First-principles data

DFT-HSE06 run on Ba4Zn2SbAsBi2 (space group Cm), on the lattice of Sr4Zn2SbAsBi2 finished: calculated E_g^dir = 0.672 eV
r2SCAN+D3(BJ) run on chalcopyrite copper aluminum disulfide, +2% uniaxial strain parallel to [001] finished: volume = 18.2 Å³/atom; vs experiment: unstrained CuAlS2 (I-42d): volume 18.38 Å³/atom (diffraction)
optB88-vdW run on Cu2SiSe3 (space group Imm2), under an applied pressure of 1 GPa finished: calculated electronic band gap = 0.00 eV
DFT-PBEsol run on ScGe2SbSeS4 (space group Cm) finished: lowest optical phonon frequency at Γ (imaginary shown as negative) = -64.05 cm⁻¹
PBEsol+DMFT run on NiPdF6 (space group R-3) finished: highest long-lived on-site d-electron moment in the paramagnetic (PM) phase = 1.887 Bohr magnetons, largest instantaneous d-shell moment m_inst = 1.920 Bohr magnetons
r2SCAN+rVV10 run on Ti5S2Se6Te2 (space group P3m1), +2% equibiaxial strain in (0001) finished: average DOS within approximately ±0.4 eV of the Fermi level = 0.401 states/eV per atom, elastic strain energy = 6.941 meV atom⁻¹, average in-plane stress (σ_xx + σ_yy)/2 (tensile > 0) = 2.403 GPa
BLYP run on Nb3Li2NaO6 (space group Cm) finished: relative permittivity ε_r (electronic contribution, averaged over directions) = 8.284, mean long-wavelength refractive index = 2.878
DFT-r2SCAN run on Ag5Sr (space group F-43m) finished: mass per unit volume = 8.319 g/cc, mean nearest-neighbour distance = 2.957 Å, length of lattice vector a = 7.940 Å, ⟨d_NN⟩ (Sr site, 16-fold coordination) = 3.330 Å; vs experiment: Ag5Sr (hexagonal, P6/mmm): density 8.16 g/cm³
DFT-HSE06 run on SbTe5 (space group P2/m), +2% biaxial strain in the (001) plane finished: calculated electronic band gap = 0.00 eV
r2SCAN+SOC run on Mo3TiZr2N6 (space group P312) finished: formation enthalpy = -1.04 eV atom⁻¹
DFT-PBEsol run on TiSnGe2Te2 (space group P4mm), +2.4% uniaxial deformation along [001], cell otherwise fixed (remark: without LO-TO splitting) finished: ω_max(Γ) = 204 cm⁻¹
vdW-DF3-opt2 run on AgPS3 (space group Immm) finished: volume = 22.9 Å³/atom; vs experiment: AgPS3 (C2/m): volume 21.13 Å³/atom (diffraction)
HSE06+D3(BJ) run on Pt3MgO8 (space group R-3m) finished: formation enthalpy = -0.57 eV atom⁻¹
DFT-r2SCAN run on TiSc2N3 (space group Immm) finished: formation enthalpy = -2.11 eV atom⁻¹
DFT-PBEsol run on KAsF6 (potassium hexafluoroarsenate) (space group R-3), +3% uniaxial strain parallel to [0001] finished: ε(0) = 7.7
DFT-PBEsol run on In2PdF6 (space group Fm-3m) finished: formation enthalpy = -1.49 eV atom⁻¹
SevenNet-l3i5 (machine-learned potential) run on BeZn3Se4 (space group Pm), +2.4% biaxial strain in the (010) plane finished: volume = 22.8 Å³/atom
DFT-r2SCAN run on sinoite (disilicon dinitride oxide), -4.5% equibiaxial strain in (010) finished: length of lattice vector a = 8.485 Å, lattice parameter b = 5.598 Å, lattice parameter c = 4.638 Å, mass per unit volume = 3.021 g/cc, mean nearest-neighbour distance = 1.642 Å, minimum first-shell distance around Si = 1.609 Å; vs experiment: Si2N2O (Cmc21): a = 8.871, b = 5.491, c = 4.85 Å (diffraction, on the paper's own axes); unstrained Si2N2O (sinoite, Cmc21): density 2.84 g/cm³ (calculated from X-ray cell)
DFT-HSE06 run on WNbCN (space group I41md) finished: calculated electronic band gap = 0.00 eV
TASK run on ordered Cs0.25K0.75H (space group I4/mmm), under an applied pressure of 3 GPa finished: calculated E_g^dir = 4.625 eV
MACE-MPA-0 (machine-learned potential) run on Cd7Se2Te5 (space group C2/m) finished: formation enthalpy = -0.35 eV atom⁻¹
DFT-r2SCAN run on beta-barium hexafluorozirconate finished: relative permittivity ε_r (electronic contribution, averaged over directions) = 2.449, mean long-wavelength refractive index = 1.565
r2SCAN+D3(BJ)-ATM run on ZnHOF (space group R3m), started as Cm finished: lowest optical phonon frequency at Γ (imaginary shown as negative) = 165.0 cm⁻¹, relative permittivity ε_r (electronic contribution, averaged over directions) = 2.582, mean long-wavelength refractive index = 1.607, double refraction (n_e − n_o) = -0.064
DFT (LDA) run on SnAu4Sc (space group P6/mmm), using the YAu4Sn cell parameters finished: average DOS within approximately ±0.2 eV of the Fermi level = 0.480 states/eV per atom
CAM-B3LYP+SOC run on ZnCd3S3Se (space group Pm) finished: calculated electronic band gap = 4.52 eV
mBEEF run on RuTiSi (space group Pnma) finished: volume = 14.2 Å³/atom; vs experiment: RuTiSi (Ima2): volume 14.16 Å³/atom (diffraction)
DFT-PBEsol run on AuCuCs2I6 (space group I4/mmm) finished: volume = 38.2 Å³/atom
r2SCAN+D3(BJ) run on ordered V2Te0.75Se0.25 (space group I4mm) finished: mass per unit volume = 6.884 g/cc, mean nearest-neighbour distance = 2.614 Å, length of lattice vector a = 4.509 Å, lattice parameter c = 20.63 Å, average distance d_avg from Se to the 5 nearest atoms = 2.527 Å, average distance d_avg from Te to the 5 nearest atoms = 2.770 Å
r2SCAN+D3(BJ)-ATM run on AlScLa2O6 (space group P-6m2) finished: ε(0) = 22.7
DFT-PBEsol run on Ra3SrCa2Se3Te3 (space group Cm) finished: volume = 35.4 Å³/atom
DFT-HSE06 run on Ga2CuLiSe3S (space group Cm) finished: volume = 21.7 Å³/atom
HSE12s run on Sr2AlO3H (space group I4mm), at 6 GPa finished: calculated electronic band gap = 5.56 eV